DFT results

| compound | space group | functional | result | measured |
|---|---|---|---|---|
| SrHfO3 | Cmcm | optB88-vdW | calculated min. direct gap 3.206 eV | SrHfO3 (Pnma): band gap = 6.1 eV (film, spectroscopic ellipsometry) |
| BaRhCoAs2 | I-4m2 | PET-OMat-S (machine-learned potential) | incompressibility 62 GPa | - |